Calculated properties

compound, symmetry, case, functional, remark, result, expt.
Sr6SSe3Te2, C2/m, -, MS-PBEl, doubtful: it includes the strain energy of another functional's geometry, formation energy -2.02 eV per atom, -
Zr2Al, I4/mcm, -, LDA, -, density of states within about 0.2 eV of the Fermi level 1.181 states/eV per atom, -
fluorite-type PtSn2, -, -, PBEsol, -, volume 22.5 Å³ per atom, volume 22.19 Å³/atom (diffraction)
BaPbWO6, P312, -, PBEsol, -, shear modulus (Hill average) 26.94 GPa; Young's modulus (Hill average) 72.40 GPa; elastic constant C11 164.7 GPa; elastic constant C12 102.5 GPa; elastic constant C13 44.35 GPa, -
W4TaN5, P-6m2, -, MACE-MPA-0 (machine-learned potential), -, formation energy -0.41 eV per atom, -
Ac4N2O2BrCl, C222, -, HLE17, -, electron effective mass 0.51 electron masses, -
Sc3In2GaN6, P3m1, +1.12% shear deformation between [1-100] and [0001], r2SCAN+D3(BJ), -, calculated band gap 1.61 eV, -
Pb2Sb2O7, C2/m, -, SOGGA, -, formation energy -1.23 eV per atom, -
InGaS3, Cmc21, -, PBEsol+D3(BJ), -, volume 21.2 Å³ per atom, -
In2GaN2As, P3m1, same cell size and shape as In2AlN2As, PBEsol, without LO-TO splitting, highest zone-center phonon 605 cm⁻¹, -
PSCl, P3m1, -, PET-MAD-S 1.6+D3(BJ) (machine-learned potential), -, elastic constant C11 0.33 GPa; elastic constant C12 132.2 GPa; elastic constant C13 6.84 GPa; elastic constant C33 36.10 GPa; elastic constant C44 11.59 GPa, -
KN3, R-3m, -, BLYP+D3(BJ), -, elastic constant C44 -4.87 GPa, -